Computed values

HSE06+D3(BJ) gives a 2D sheet of Cu₂MoCl₆ (R3̄, rhombohedral) (1 layer) (remark: doubtful: it includes the strain energy of another functional's geometry) a ΔE_f of -0.74 eV atom⁻¹.
hybrid DFT (HSE06) gives K₂In₂IBr₅ (P1, triclinic) a ΔE_f of -1.29 eV atom⁻¹.
DFT (r2SCAN) predicts that Al₄GaN₃As₂ (P1, triclinic) has a ΔE_f of -0.84 eV atom⁻¹.
DFT-PBEsol gives RbNa₂Au₃BiSb (R3m, rhombohedral) a ΔE_f of -0.34 eV atom⁻¹.
DFT (LDA) gives Ca2SF2 (P-3m1) (remark: doubtful: it includes the strain energy of another functional's geometry) a ΔE_f of -3.41 eV atom⁻¹.
DFT (r2SCAN) gives LaSb2 (P21/c) (remark: doubtful: it includes the strain energy of another functional's geometry) a ΔE_f of -1.01 eV atom⁻¹. When LaSb2 (Cmce) is measured, the formation enthalpy is -276 kJ/mol (300 K, direct-reaction isoperibol calorimetry).
r²SCAN+D3(BJ) predicts that Te₂As₂S (P1̄, triclinic) has a ΔE_f of -0.03 eV atom⁻¹.
hybrid DFT (HSE06) gives RbKZn2P2 (P-3m1) a ΔE_f of -0.50 eV atom⁻¹.
DFT-PBEsol gives Ba₃HfZr₂P₆ (C2/m, monoclinic) a ΔE_f of -1.19 eV atom⁻¹.
DFT-PBEsol predicts that AuBS₂ (P2₁, monoclinic) has a ΔE_f of -0.16 eV atom⁻¹.
hybrid DFT (HSE06) gives scandium sesquitelluride (R3̄c, rhombohedral) (remark: doubtful: it includes the strain energy of another functional's geometry) a ΔE_f of -1.43 eV atom⁻¹.
TM predicts that TaNi2P2 (P-3m1) (remark: doubtful: it includes the strain energy of another functional's geometry) has a ΔE_f of -0.65 eV atom⁻¹.
DFT-PBEsol gives MgLaNi₂Si₂ (P3̄m1, trigonal) a ΔE_f of -0.65 eV atom⁻¹.
OFR2 gives Mg₃NiIn₃Ge₂ (P6̄2m, hexagonal) (remark: doubtful: it includes the strain energy of another functional's geometry) a ΔE_f of -0.12 eV atom⁻¹.
MACE-MPA-0 (machine-learned potential) predicts that ZrMoGe (Pnma) has a ΔE_f of -0.61 eV atom⁻¹.
DFT (LDA) gives TaNbP₂ (C2, monoclinic) (remark: doubtful: it includes the strain energy of another functional's geometry) a ΔE_f of -1.07 eV atom⁻¹.
DFT-PBEsol gives Ta₄Co₃Ir₃Al₆ (Fmm2, orthorhombic) a ΔE_f of -0.34 eV atom⁻¹.
DFT (LDA) predicts that Fe₆ZrGe₄ (R3̄m, rhombohedral) (remark: not the ground state; doubtful: it includes the strain energy of another functional's geometry) has a ΔE_f of -0.20 eV atom⁻¹.
DFT-PBEsol predicts that Pd2Au3In8 (Cmmm) has a ΔE_f of -0.28 eV atom⁻¹.
OFR2 gives SrPt2In2 (P21/m) (remark: doubtful: it includes the strain energy of another functional's geometry) a ΔE_f of -0.75 eV atom⁻¹.
DFT-PBEsol predicts that AuRhGeSeS₃ (C2/m, monoclinic) has a ΔE_f of -0.38 eV atom⁻¹.
optB86b-vdW gives Co5Pt3Ni6 (P3m1) (remark: doubtful: it includes the strain energy of another functional's geometry) a ΔE_f of 0.07 eV atom⁻¹.
DFT-PBEsol predicts that Ru₄IrCo₅ (P3m1, trigonal) has a ΔE_f of 0.09 eV atom⁻¹.
PET-OMat-S+D3(BJ) (machine-learned potential) gives silicon monotelluride (Cmc2₁, orthorhombic) (remark: doubtful: it relaxed to a cell whose proportions differ from the given one's by over 8%) a ΔE_f of 0.01 eV atom⁻¹.
mBEEF gives MoIr₂Co (I4/mmm, tetragonal) (remark: doubtful: it includes the strain energy of another functional's geometry) a ΔE_f of -0.22 eV atom⁻¹.
hybrid DFT (HSE06) predicts that Mg₄Ag₂Au₄InHg (P2/m, monoclinic) has a ΔE_f of -0.39 eV atom⁻¹.
DFT (r2SCAN) predicts that PtNi₃Ge₄ (Pm, monoclinic) has a ΔE_f of -0.33 eV atom⁻¹.
vdW-DF3-opt1 gives Rb₄ZnCdPbSn (Cm, monoclinic) (remark: doubtful: it includes the strain energy of another functional's geometry) a ΔE_f of -0.20 eV atom⁻¹.
PET-OMat-S (machine-learned potential) predicts that Fe₂CoPt₂Ni (P4mm, tetragonal) has a ΔE_f of -0.11 eV atom⁻¹.
hybrid DFT (HSE06) gives Sc₃Ru₂Co (Cmmm, orthorhombic) (remark: doubtful: it includes the strain energy of another functional's geometry) a ΔE_f of -0.55 eV atom⁻¹.
hybrid DFT (HSE06) predicts that Ag₆Au₂Al (Immm, orthorhombic) has a ΔE_f of -0.08 eV atom⁻¹.
DFT-PBEsol predicts that MgAgLa₄HgSn (Pmmm, orthorhombic) has a ΔE_f of -0.41 eV atom⁻¹.